Task: estimate the DFT-PBEsol result for L10 CoPt (space group #123) (spin polarization neglected).
Answer: volume 12.6 Å³ per atom
Experiment gives CoPt (P4/mmm) a volume of 13.34 Å³/atom (diffraction).

Task: estimate the DFT-PBEsol result for tantalum vanadium molybdenum oxide (TaV2MoO6) (space group #146).
Answer: magnetization M 0.32 Bohr magnetons per atom